{"formula": "L10 NiZn", "sg": "P4/mmm", "case": "-1.6% biaxial strain in the (001) plane", "xc": "rSCAN", "DOS within ~0.2 eV of E_F [states/eV per atom]": 0.301, "average v_F [10⁵ m/s]": 7.751}
{"formula": "hcp Ru", "sg": "P63/mmc", "xc": "DFT-PBEsol", "DOS within ~0.2 eV of E_F [states/eV per atom]": 0.795, "free-carrier plasma energy averaged over all directions [eV]": 8.916, "free-carrier plasma energy in the ab plane [eV]": 8.567, "c-axis Drude plasma frequency [eV]": 9.576, "product of resistivity and electron mean free path, averaged over directions [10⁻¹⁶ Ω m²]": 4.566, "basal-plane resistivity scaling figure of merit (ρ_0λ) [10⁻¹⁶ Ω m²]": 5.103, "measured": "Ru (P63/mmc): product of resistivity and mean free path 5.06 10⁻¹⁶ Ω m² (film, by Fuchs' model, Fuchs-Sondheimer fit of resistivity against thickness)"}
{"formula": "Ta₂W₂HfC₅", "sg": "C2, no. 5", "case": "8 GPa", "xc": "DFT-PBE", "DOS within ~0.2 eV of E_F [states/eV per atom]": 0.623}
{"formula": "NiPt", "sg": "Pm3̄m, no. 221", "xc": "LDA (VWN)", "DOS within ~0.2 eV of E_F [states/eV per atom]": 1.761, "average v_F [10⁵ m/s]": 3.074}
{"formula": "CuIn", "sg": "R3̄m, no. 166", "case": "15 GPa", "xc": "DFT-r2SCAN", "DOS within ~0.2 eV of E_F [states/eV per atom]": 0.321, "average v_F [10⁵ m/s]": 12.11}
{"formula": "Ti₂Ga", "sg": "P6₃/mmc, no. 194", "xc": "PW91", "DOS within ~0.2 eV of E_F [states/eV per atom]": 1.205}
{"formula": "Ti2CdPb", "sg": "Pmmm", "case": "+0.75% biaxial strain in the (001) plane", "xc": "WC", "DOS within ~0.2 eV of E_F [states/eV per atom]": 0.837, "average v_F [10⁵ m/s]": 3.150, "strain-induced change in total energy [meV/atom]": 1.258, "mean in-plane stress (negative in compression) [GPa]": 1.243}
{"formula": "SrAgNiAs₂", "sg": "I4̄m2, no. 119", "case": "(001)-plane biaxial strain: +2%", "xc": "DFT-PBEsol", "DOS within ~0.2 eV of E_F [states/eV per atom]": 0.356, "strain-induced change in total energy [meV/atom]": 4.396, "mean in-plane stress (negative in compression) [GPa]": 1.957}
{"formula": "Ti₂WMoSi₄", "sg": "Pmm2, no. 25", "case": "(001)-plane biaxial strain: +1.5%", "xc": "DFT-PBE", "DOS within ~0.2 eV of E_F [states/eV per atom]": 0.422}
{"formula": "In₂Co₃Ni₃C₂", "sg": "P4̄m2, no. 115", "xc": "DFT-PBEsol", "DOS within ~0.2 eV of E_F [states/eV per atom]": 0.804, "spin polarisation near the Fermi level [%]": -1.12, "maximum site-projected spin moment [Bohr magnetons]": 0.124}
{"formula": "FeCoNi₂", "sg": "Cmmm, no. 65", "xc": "DFT (LDA)", "DOS within ~0.2 eV of E_F [states/eV per atom]": 0.886, "average v_F [10⁵ m/s]": 2.894, "spin polarisation near the Fermi level [%]": -62.24, "maximum site-projected spin moment [Bohr magnetons]": 2.616}
{"formula": "CoSbO₄", "sg": "I4̄m2, no. 119", "case": "(100) biaxial strain, ε_∥ = +1.6%, ε_⊥ = 0", "xc": "DFT-PBEsol", "DOS within ~0.2 eV of E_F [states/eV per atom]": 0.402, "spin polarisation near the Fermi level [%]": -55.15, "strain-induced change in total energy [meV/atom]": 6.618, "mean in-plane stress (negative in compression) [GPa]": 5.234}